Calculated properties

Compound & Space group & System & Functional & Result & lab value \\
\hline
β-GaSe & P6₃/mmc & - & AMSET without the carriers' screening of phonons (r²SCAN's bands fitted to HSE06's, with spin-orbit coupling) & hole mobility at 300 K (AMSET) 133 cm²/Vs; AMSET-calculated p-type power factor maximized over carrier concentration at 300 K 5.1 μW/(cm K²); thermoelectric power from AMSET for 10¹⁹ holes/cm³ at 300 K 216 μV K⁻¹; ZT_max (p-type, T = 300 K, κph assumed) 0.14; hole mobility μh at 300 K along the second-highest-mobility axis (AMSET) 40 cm²/Vs; Fröhlich scattering rate for holes in the pristine material at 300 K 35.3 per ps & hole mobility 210 cm²/(V s) (hexagonal, along c) \\
AgAlCd₂Se₄ & I4̄2m & temperature: 300, carriers: holes, doping: 19 & AMSET in r²SCAN with spin-orbit coupling & hole mobility at 300 K (AMSET) 10 cm²/Vs; thermoelectric power from AMSET for 10¹⁹ holes/cm³ at 300 K 376 μV K⁻¹; AMSET-calculated p-type power factor maximized over carrier concentration at 300 K 14.8 μW/(cm K²) & - \\
CuHg2AlTe4 & Pmn21 & - & AMSET without the carriers' screening of phonons (r²SCAN's bands fitted to HSE06's, with spin-orbit coupling) & hole mobility at 300 K (AMSET) 69 cm²/Vs; AMSET-calculated p-type power factor maximized over carrier concentration at 300 K 7.3 μW/(cm K²); thermoelectric power from AMSET for 10¹⁹ holes/cm³ at 300 K 203 μV K⁻¹; ZT_max (p-type, T = 300 K, κph assumed) 0.15; hole mobility μh at 300 K along the second-highest-mobility axis (AMSET) 59 cm²/Vs; Fröhlich scattering rate for holes in the pristine material at 300 K 60.5 per ps & - \\
wurtzite-stannite Cu2HgGeS4 & Pmn21 & temperature: 300, bands: hse06, carriers: holes, doping: 19 & AMSET without the carriers' screening of phonons (r²SCAN's bands fitted to HSE06's, with spin-orbit coupling) & hole mobility at 300 K (AMSET) 21 cm²/Vs; hole mobility μh at 300 K along the second-highest-mobility axis (AMSET) 22 cm²/Vs; relative contribution of polar optical phonons to hole scattering in the pure crystal at 300 K 96 %; Fröhlich scattering rate for holes in the pristine material at 300 K 74.5 per ps; hole mobility at p = 10¹⁹ cm⁻³ and 300 K (AMSET) 16 cm²/Vs; σ (p = 10¹⁹ cm⁻³, 300 K, AMSET) 26 S/cm & - \\
CsCuO₂ & Cmcm & - & AMSET without the carriers' screening of phonons (r²SCAN's bands fitted to HSE06's, with spin-orbit coupling) & hole mobility at 300 K (AMSET) 1 cm²/Vs; AMSET-calculated p-type power factor maximized over carrier concentration at 300 K 1.9 μW/(cm K²); thermoelectric power from AMSET for 10¹⁹ holes/cm³ at 300 K 495 μV K⁻¹; ZT_max (p-type, T = 300 K, κph assumed) 0.06; hole mobility μh at 300 K along the second-highest-mobility axis (AMSET) 1 cm²/Vs; Fröhlich scattering rate for holes in the pristine material at 300 K 547.2 per ps & - \\
wurtzite-stannite CdCu₂GeS₄ & - & temperature: 300, carriers: holes, doping: 19 & AMSET, without screening, in r²SCAN with spin-orbit coupling & hole mobility at 300 K (AMSET) 33 cm²/Vs; thermoelectric power from AMSET for 10¹⁹ holes/cm³ at 300 K 317 μV K⁻¹; AMSET-calculated p-type power factor maximized over carrier concentration at 300 K 7.6 μW/(cm K²) & hole mobility 15 cm²/(V s) (single crystal, 290 K, Hall mobility, Hall effect) \\
InAlO3 & P63/mmc & temperature: 300, carriers: holes, doping: 19 & AMSET, without screening, in r²SCAN with spin-orbit coupling & hole mobility at 300 K (AMSET) 14.1 cm²/Vs; thermoelectric power from AMSET for 10¹⁹ holes/cm³ at 300 K 481 μV K⁻¹; AMSET-calculated p-type power factor maximized over carrier concentration at 300 K 10.3 μW/(cm K²) & - \\
BeCu₂SiTe₄ & I4̄2m & - & AMSET without the carriers' screening of phonons (r²SCAN's bands fitted to HSE06's, with spin-orbit coupling) & hole mobility at 300 K (AMSET) 803 cm²/Vs; AMSET-calculated p-type power factor maximized over carrier concentration at 300 K 16.2 μW/(cm K²); thermoelectric power from AMSET for 10¹⁹ holes/cm³ at 300 K 186 μV K⁻¹; ZT_max (p-type, T = 300 K, κph assumed) 0.27; hole mobility μh at 300 K along the second-highest-mobility axis (AMSET) 869 cm²/Vs; Fröhlich scattering rate for holes in the pristine material at 300 K 5.6 per ps & - \\
MgSe₃Zn₂ & Cc & - & AMSET (r²SCAN's bands fitted to HSE06's, with spin-orbit coupling) & hole mobility at 300 K (AMSET) 26.7 cm²/Vs; AMSET-calculated p-type power factor maximized over carrier concentration at 300 K 15.2 μW/(cm K²); thermoelectric power from AMSET for 10¹⁹ holes/cm³ at 300 K 330 μV K⁻¹; ZT_max (p-type, T = 300 K, κph assumed) 0.32; hole mobility μh at 300 K along the second-highest-mobility axis (AMSET) 25 cm²/Vs; Fröhlich scattering rate for holes in the pristine material at 300 K 74.5 per ps & - \\
BeCdSe₂ & I4̄2d & temperature: 300, bands: hse06, carriers: holes, doping: 19 & AMSET without the carriers' screening of phonons (r²SCAN's bands fitted to HSE06's, with spin-orbit coupling) & hole mobility at 300 K (AMSET) 35 cm²/Vs; hole mobility μh at 300 K along the second-highest-mobility axis (AMSET) 31 cm²/Vs; relative contribution of polar optical phonons to hole scattering in the pure crystal at 300 K 97 %; Fröhlich scattering rate for holes in the pristine material at 300 K 73.5 per ps; hole mobility at p = 10¹⁹ cm⁻³ and 300 K (AMSET) 22 cm²/Vs; σ (p = 10¹⁹ cm⁻³, 300 K, AMSET) 36 S/cm & - \\
In4S3 & Pnnm & temperature: 300, bands: hse06, carriers: holes, doping: 19 & AMSET without the carriers' screening of phonons (r²SCAN's bands fitted to HSE06's, with spin-orbit coupling) & hole mobility at 300 K (AMSET) 67 cm²/Vs; hole mobility μh at 300 K along the second-highest-mobility axis (AMSET) 51 cm²/Vs; relative contribution of polar optical phonons to hole scattering in the pure crystal at 300 K 96 %; Fröhlich scattering rate for holes in the pristine material at 300 K 73.7 per ps; hole mobility at p = 10¹⁹ cm⁻³ and 300 K (AMSET) 52 cm²/Vs; σ (p = 10¹⁹ cm⁻³, 300 K, AMSET) 83 S/cm & - \\
GeMg₄Si & R3̄m & temperature: 300, bands: hse06, carriers: holes, doping: 19 & AMSET without the carriers' screening of phonons (r²SCAN's bands fitted to HSE06's, without spin-orbit coupling) & hole mobility at 300 K (AMSET) 197 cm²/Vs; hole mobility μh at 300 K along the second-highest-mobility axis (AMSET) 203 cm²/Vs; relative contribution of polar optical phonons to hole scattering in the pure crystal at 300 K 85 %; Fröhlich scattering rate for holes in the pristine material at 300 K 21.2 per ps; hole mobility at p = 10¹⁹ cm⁻³ and 300 K (AMSET) 104 cm²/Vs; σ (p = 10¹⁹ cm⁻³, 300 K, AMSET) 167 S/cm & - \\